W2S3Se (space group P3m1), point defect P_S (site 1 of 3), 16.7% P doping by PBE+D3(BJ) → lattice parameter a 3.183 Å, lattice parameter c 12.20 Å, average of the 3 shortest interatomic distances from the doping site 2.423 Å, relative change in mean atomic volume -0.638 %
IrAl3 (space group R-3m) by r2SCAN → lattice parameter a 2.878 Å, lattice parameter c 25.19 Å, crystal density 7.531 g/cc, mean nearest-neighbour distance 2.623 Å, shortest nearest-neighbor distance 2.567 Å
ZrTiSi2 (space group Pmn21) by PBEsol → lattice parameter a 3.700 Å, unit-cell parameter b 6.697 Å, lattice parameter c 5.140 Å, crystal density 5.090 g/cc, mean nearest-neighbour distance 2.525 Å, shortest nearest-neighbor distance 2.426 Å
MnFe5 (space group P-3m1) by PBEsol → lattice parameter a 3.952 Å, lattice parameter c 4.840 Å
PdTeSe (space group P3m1), point defect P_Se (site 1 of 3), 1 in every 12 substituted by PBE+D3(BJ) → lattice parameter a 3.905 Å, lattice parameter c 14.55 Å, average of the 3 shortest interatomic distances from the doping site 2.472 Å, relative change in mean atomic volume -0.904 %
Al2PSb (space group Ima2), point defect Ge_P (site 2 of 2), 1 in every 8 substituted by PBE → lattice parameter a 8.246 Å, unit-cell parameter b 8.345 Å, lattice parameter c 11.83 Å, average of the 4 shortest interatomic distances from the doping site 2.508 Å, relative change in mean atomic volume 0.798 %
osbornite (TiN), point defect Hf_Ti, 1 in every 16 substituted by PBE → lattice parameter a 4.272 Å, average of the 6 shortest interatomic distances from the doping site 2.169 Å, relative change in mean atomic volume 1.650 %
Pd3P2S8 (space group P-3m1), Sn substituting for P, 1 in 4 by r2SCAN+D3(BJ) → lattice parameter a 6.894 Å, lattice parameter c 7.267 Å, average of the 4 shortest interatomic distances from the doping site 2.423 Å, relative change in mean atomic volume 1.290 %
AgCu5Sn2 (space group Amm2), point defect Au_Cu (site 1 of 3), 20% Au doping by PBEsol → lattice parameter a 4.348 Å, unit-cell parameter b 5.771 Å, lattice parameter c 9.911 Å, average of the 12 shortest interatomic distances from the doping site 2.819 Å, relative change in mean atomic volume 6.229 %
Bi2Se3 (space group Pnma) by PBE+D3(BJ) → lattice parameter a 11.66 Å, unit-cell parameter b 4.119 Å, lattice parameter c 11.43 Å [experimental value: a = 11.83, b = 4.09, c = 11.62 Å (diffraction, on the paper's own axes)]
L12 Ag3Au (space group Pm-3m) by PBE → lattice parameter a 4.144 Å, crystal density 12.15 g/cc, mean nearest-neighbour distance 2.930 Å, shortest nearest-neighbor distance 2.930 Å
MgHfTiO5 (space group C2/m) by PBEsol → lattice parameter a 10.03 Å, unit-cell parameter b 3.863 Å, lattice parameter c 10.17 Å, crystal density 5.576 g/cc, mean nearest-neighbour distance 1.946 Å, lattice parameter β (conventional cell) 91.83 deg